DFT results

When FeSb2S4 (Pnma) is measured, a = 11.423, b = 3.765, c = 14.174 Å (diffraction, on the paper's own axes). With r2SCAN, we obtain for berthierite (FeSb₂S₄) an a-axis length of 11.583 Å, a b of 3.754 Å and a lattice parameter c of 14.398 Å. Calculations on YbVO4 [I41/amd] with PBE+D3 yield a net magnetization of 0.2 μB per atom. Calculations on Y₅Pb₃ [P6₃/mcm, #193] with BLYP yield a cell volume per atom of 31 Å^3/atom. With r2SCAN, we obtain for YAu₃ [Pmmn, #59] an a-axis length of 5.023 Å, a b of 6.202 Å and a lattice parameter c of 5.097 Å. With rVV10, we obtain for cubic aluminium phosphide a modulus of elasticity in shear (isotropic) of 48.1 GPa, an isotropic Young's modulus of 121 GPa, a Poisson's ratio of a randomly oriented polycrystal of 0.253, a second-order elastic constant C11 of 125 GPa, a second-order elastic constant C12 of 59.6 GPa and a second-order elastic constant C13 of 59.6 GPa. With optB88-vdW, we obtain for PbFeO(BO₃) [Pnma, #62] a second-order elastic constant C33 of 146 GPa, a second-order elastic constant C44 of 65.0 GPa and a second-order elastic constant C66 of 31.2 GPa. Calculations on Ba3GeS5 [Pnma] with PBEsol yield a ΔE_f of -1.7 eV per atom. Measurements on BaTiO3 (P4mm) find a bulk modulus of 124.6 GPa (tetragonal perovskite, 290 K, high-pressure neutron powder diffraction). With HSE06+D3, we obtain for tetragonal barium titanium oxide an incompressibility of 148 GPa.